Computed values

Within r²SCAN, Li7Zr16N24 in Pmmm, #47 is found to have an average volume per atom of 12.0 Å³ per atom.
Li2BaMg6Ti6O20 in R-3, #148 was studied in r2SCAN+U, where its average volume per atom equals 10.8 Å³ per atom.
Within r²SCAN, PdAsO4 in P2/m is found to have an average volume per atom of 10.5 Å³ per atom.
ZrGeO3 in R-3 was studied in r²SCAN, where its average volume per atom equals 16.5 Å³ per atom.
V14Ge7C8 in P-6m2, #187 was studied in r²SCAN, where its average volume per atom equals 11.6 Å³ per atom.
Mg2PdO4 in Imma, #74 was studied in r²SCAN, where its average volume per atom equals 10.9 Å³ per atom.
Ta4W4InSe in I4mm, #107 was studied in GGA-PBEsol, where its average volume per atom equals 17.9 Å³ per atom.
PrPtSb in P-6m2, #187 was studied in r²SCAN, where its average volume per atom equals 25.0 Å³ per atom.
Mg3Tl2Sn3As8 in P-42m, #111 was studied in r2SCAN+rVV10, where its average volume per atom equals 28.1 Å³ per atom.
WB2 in R-3m was studied in r²SCAN, where its average volume per atom equals 9.3 Å³ per atom. As measured, WB2 (P6/mmm) has a volume of 8.03 Å³/atom (diffraction).
Na5PS4Br2 in Amm2, #38 was studied in r2SCAN+rVV10, where its average volume per atom equals 24.6 Å³ per atom.
Within r2SCAN+rVV10, tin(IV) sulfide in Pnma, #62 is found to have an average volume per atom of 22.9 Å³ per atom.
Within r²SCAN, Pd3AlTaSe4 in P-43m is found to have an average volume per atom of 21.3 Å³ per atom.
Within r²SCAN, Ti3Ag2B4 in P-3m1, #164 is found to have an average volume per atom of 11.6 Å³ per atom.
Within r2SCAN+rVV10, CsKSiAs2 in C2/m, #12 is found to have an average volume per atom of 32.1 Å³ per atom.
Within r²SCAN, ThZr5C3N3 in P2_1/m, #11 is found to have an average volume per atom of 13.5 Å³ per atom.
Within r2SCAN+U, Li2FeO3 in C2/m, #12 is found to have an average volume per atom of 8.5 Å³ per atom.
Within r²SCAN, K2PtAu3 in R-3m, #166 is found to have an average volume per atom of 21.6 Å³ per atom.
Within r²SCAN, Ba3Ru2O9 in Cmcm, #63 is found to have an average volume per atom of 15.1 Å³ per atom.
Within r²SCAN, PdGeO3 in Pmma, #51 is found to have an average volume per atom of 13.0 Å³ per atom.
manganese metagermanate in I4_1/a, #88 was studied in HSE06, where its average volume per atom equals 11.1 Å³ per atom. Experimentally, MnGeO3 (Pbca) has a volume of 12.07 Å³/atom (diffraction).
Within r²SCAN, Li2MgHfO4 in P2/c, #13 is found to have an average volume per atom of 9.9 Å³ per atom.
Fe7CoN2 in Fm-3m was studied in r²SCAN, where its average volume per atom equals 10.9 Å³ per atom.
Within r²SCAN, La2ScZr4S10 in C2/m, #12 is found to have an average volume per atom of 21.4 Å³ per atom.
Within HSE06, Sr3Y2Ge3O12 garnet is found to have an average volume per atom of 14.1 Å³ per atom.
Within r²SCAN, Ca3SnGe2(BO3)6 in P-1, #2 is found to have an average volume per atom of 10.3 Å³ per atom.
Sc6Zr2Ta2C9 in P-1, #2 was studied in r²SCAN, where its average volume per atom equals 13.0 Å³ per atom.
Ba2CuTeO6 in I4/mmm, #139 was studied in r2SCAN+U, where its average volume per atom equals 13.6 Å³ per atom. As measured, Ba2CuTeO6 (I4/m) has a volume of 13.50 Å³/atom (diffraction).
Pt4Si in I4_1/amd, #141 was studied in r²SCAN, where its average volume per atom equals 15.4 Å³ per atom.
calcium metavanadate in Pbcn, #60 was studied in r²SCAN, where its average volume per atom equals 11.3 Å³ per atom.
LiGdHg16Be2Se20 in P-4, #81 was studied in r2SCAN+rVV10, where its average volume per atom equals 27.4 Å³ per atom.
CaFeSiO5 in C2/c was studied in r²SCAN, where its average volume per atom equals 11.0 Å³ per atom.